Calculated properties

Task: estimate the r²SCAN result for BiInO3 [Pna21] (+0.5% biaxial strain in the (010) plane).
Answer: average volume per atom 14.2 Å^3/atom
When unstrained BiInO3 (Pna21) is measured, the volume is 13.99 Å³/atom (diffraction).

Q: What does GGA-PBEsol give for Al3GaIn2P6 [P-4m2]?
A: The average volume per atom is 21.9 Å^3/atom.

Q: What does r²SCAN give for Ba3HfTiSnO9 [P3m1]?
A: The average volume per atom is 13.8 Å^3/atom.

Task: estimate the OFR2 result for Ag3AuLa2 [Pmm2] (at 3 GPa).
Answer: average volume per atom 22.6 Å^3/atom

Task: estimate the BEEF-vdW result for InN4Sc2Y [P4mm].
Answer: average volume per atom 12.9 Å^3/atom

Q: What does SevenNet-l3i5 (machine-learned potential) give for CTaTi [I4_1md]?
A: The average volume per atom is 13.7 Å^3/atom.

Q: What does mBEEF give for AlAs3Ga3P [Pmm2] (+0.5% equibiaxial strain in (001)) (remark: doubtful: the cell may not be fully relaxed)?
A: The average volume per atom is 22.5 Å^3/atom.

Task: estimate the r2SCAN+D3(BJ) result for In2Ga2STe3 [P3m1] (-3% biaxial strain in the (0001) plane).
Answer: average volume per atom 29.4 Å^3/atom

Task: estimate the r2SCAN+rVV10 result for Bi2O4Sr [R-3m].
Answer: average volume per atom 19.1 Å^3/atom

Task: estimate the WC result for AlO8ScTa2 [Cmmm].
Answer: average volume per atom 11.0 Å^3/atom

Task: estimate the PET-OMAD-S (machine-learned potential) result for C4Si3Ti [P3m1] (at 5 GPa).
Answer: average volume per atom 10.7 Å^3/atom

Task: estimate the WC result for In2LiPt [Fm-3m].
Answer: average volume per atom 17.4 Å^3/atom